Simulation summary

Q: What does GFN1-xTB (tight binding) give for rock-salt carborundum ((001) biaxial strain, ε = +3%)?
A: The wavenumber of the lowest-lying optical phonon at the Brillouin zone centre (negative if imaginary) is -133.1 1/cm.

Task: estimate the PBEsol result for CsN2 (I4/mmm).
Answer: wavenumber of the lowest-lying optical phonon at the Brillouin zone centre (negative if imaginary) 152.5 1/cm

Task: estimate the PBE+D3(BJ) result for Ga5Te3S2 (#139) (under an applied pressure of 2 GPa).
Answer: relative volume change -3.466 %

Q: What does PBEsol give for CoAgAl2 (P3m1)?
A: The volume per atom is 14.4 A^3/atom.

When PbSnO3 (Fd-3m) at ambient pressure is measured, the band gap is 2.8 eV (powder, UV-vis diffuse reflectance).
Task: estimate the LDA result for cubic perovskite PbSnO3 (Pm-3m) (at 2.5 GPa).
Answer: calculated energy gap 1.82 eV

Q: What does PBEsol give for Y2Pd2SiTe (#160)?
A: The heat of formation is -1.02 eV per atom.

Task: estimate the MACE-MPA-0 (machine-learned potential) result for Mo3Re7 (#156).
Answer: volume per atom 15.5 A^3/atom

Task: estimate the r2SCAN result for Cs2RbPb3I9 (P-3m1).
Answer: calculated minimum direct energy gap 1.705 eV

Task: estimate the PBEsol result for Mg2Sn3O8 (#12).
Answer: average Mg-site bond length (5 nearest neighbors) 2.113 Å

Experimentally, BeS (F-43m) has a band gap of 5.5 eV.
Task: estimate the HSE06@PBE result for wurtzite beryllium monosulfide.
Answer: calculated energy gap 4.59 eV

Q: What does HSEsol give for CdSnO2 (#129) (under an applied pressure of 0.5 GPa)?
A: The calculated minimum direct energy gap is 1.916 eV.

Experimentally, SiO2 (P42/mnm) has an optical gap of 8.75 eV (single crystal, 290 K, optical absorption threshold).
Q: What does r2SCAN0 give for stishovite (SiO2) (P42/mnm)?
A: The calculated minimum direct energy gap is 8.886 eV.

Task: estimate the PBEsol result for Rh3Te8 (#148) (uniaxial [1-100] strain of -0.75%).
Answer: volume per atom 23.7 A^3/atom

Q: What does PET-OMat-S (machine-learned potential) give for MgCdHg3Se5 (#44)?
A: The volume per atom is 29.8 A^3/atom.

Q: What does rSCAN give for BaAlSn (#187)?
A: The DOS within ~0.2 eV of EF is 0.454 states/eV per atom and the mean Fermi velocity ⟨vF⟩ is 5.364 10⁵ m/s.

Q: What does MACE-MPA-0 (machine-learned potential) give for Y2Cr2O3S3 (#115)?
A: The volume per atom is 17.0 A^3/atom.

Task: estimate the LDA result for ScTlS2 (#194).
Answer: volume per atom 21.3 A^3/atom

Task: estimate the PBE result for Al4Sb3Bi (P-4m2) (remark: doubtful).
Answer: average electronic part of the relative permittivity 15.14 and directionally averaged long-wavelength refractive index 3.892

Q: What does PBE give for CaLaTi2O6 (#225)?
A: The theoretical density is 5.110 g/cm3, the mean nearest-neighbour distance is 2.122 Å, the a is 7.840 Å and the average Ti-site bond length (6 nearest neighbors) is 1.960 Å.

Task: estimate the PBE result for defect chalcopyrite zinc gallium sulfide ((001) biaxial strain, ε = +1%).
Answer: volume per atom 22.1 A^3/atom

Q: What does MACE-MPA-0 (machine-learned potential) give for SnSiS4 (#3)?
A: The heat of formation is -0.41 eV per atom.

Q: What does r2SCAN give for ScCu3In2O6 (#12)?
A: The average electron effective mass is 0.56 m_e.

Task: estimate the HSE06@PBE result for aluminum orthotantalate (#12) ((001) biaxial strain, ε = -2%).
Answer: calculated minimum direct energy gap 6.373 eV

Q: What does LDA give for a sheet of InGaS2?
A: The ionization potential is 6.54 eV.

Q: What does HSE06 give for Pb4SSeTe2 (#25)?
A: The calculated energy gap is 0.91 eV.

Q: What does PET-MAD-S 1.6 (machine-learned potential) give for Mg2CdZnSe4 (Pm) (+2% uniaxial strain along [100], other dimensions held)?
A: The total energy per atom referenced to zero strain is 2.786 meV/atom and the σ_uniaxial (tensile > 0) is 1.699 GPa.

Task: estimate the PW91 result for dipalladium silicide (#139).
Answer: ab-plane ρ × λ 13.45 10⁻¹⁶ Ω m² and ρ0 × λ (∥ c) 6.855 10⁻¹⁶ Ω m²

In experiments on unstrained CsCl (Pm-3m), the electronic permittivity is 2.6 (square of refractive index).
Q: What does PBEsol give for alpha-caesium chloride (#221) ((111) biaxial strain, ε = -0.75%)?
A: The wavenumber of the lowest-lying optical phonon at the Brillouin zone centre (negative if imaginary) is 90.46 1/cm and the average electronic part of the relative permittivity is 2.991.

Q: What does PBEsol give for a 2D sheet of tantalum(IV) selenide?
A: The electron work function is 5.44 eV.

Task: estimate the PET-OMat-S (machine-learned potential) result for NaZn2Mg2 (#139) (remark: doubtful: it relaxed to a cell whose proportions differ from the given one's by over 8%).
Answer: wavenumber of the lowest-lying optical phonon at the Brillouin zone centre (negative if imaginary) 88.70 1/cm

Q: What does r2SCAN give for Sc4C3N (#221)?
A: The volume per atom is 12.5 A^3/atom.

Q: What does PET-OMat-S (machine-learned potential) give for Nb2VRe (P2/m) (+2% uniaxial strain along [010])?
A: The total energy per atom referenced to zero strain is 3.227 meV/atom and the σ_uniaxial (tensile > 0) is 3.200 GPa.